Calculated properties

Formula	Space group	Theory	Atomic volume [Å³/atom]	experiment
CdAs2O6	P-31m	r2SCAN+rVV10	11.0	volume 10.91 Å³/atom (293 K, diffraction)